DFT results

DFT (r2SCAN) gives CoAgPtNiAl₄ (space group Pmm2) (2 + 2 superlattice) (remark: doubtful: it includes the strain energy of another functional's geometry) a formation energy of -0.6 eV atom⁻¹.
AM05 predicts that Al2S2Te (space group I41md) has a formation energy of -0.9 eV atom⁻¹.
MACE-MPA-0 (machine-learned potential) predicts that Cu₃AsSe₂S₂ (space group Cmm2) (1 + 1 superlattice) has a formation energy of -0.2 eV atom⁻¹.
DFT (r2SCAN) predicts that PdCuTe4 (space group P2/m) has a formation energy of -0.2 eV atom⁻¹.
SOGGA gives IrGe (space group P6₃/mmc) a formation energy of -0.3 eV atom⁻¹. As measured, IrGe (Pnma) has a formation enthalpy of -66.2 kJ/mol (by direct synthesis calorimetry).
DFT (r2SCAN) gives SrLaAu₄Sn₄ (space group P4/nmm) (2 + 2 superlattice) a formation energy of -0.6 eV atom⁻¹.
PET-OMAD-S (machine-learned potential) gives CsPbAs (space group R3m) a formation energy of -0.3 eV atom⁻¹.
hybrid DFT (HSE06) gives TaNbPd2 (space group Pccm) (2 + 2 superlattice) a formation energy of -0.4 eV atom⁻¹.
DFT (PBEsol) gives HfLi₂Au₂Hg (space group Cm) a formation energy of -0.3 eV atom⁻¹.
DFT (r2SCAN) gives TiNbCu₄Al₂ (space group P4/mmm) (1 + 1 superlattice) a formation energy of -0.2 eV atom⁻¹.
PET-OMat-S (machine-learned potential) gives WCrNi (space group Imma) a formation energy of 0.0 eV atom⁻¹.
MS-B86bl predicts that MgHf2 (space group R-3m) (remark: doubtful: it includes the strain energy of another functional's geometry) has a formation energy of 0.0 eV atom⁻¹.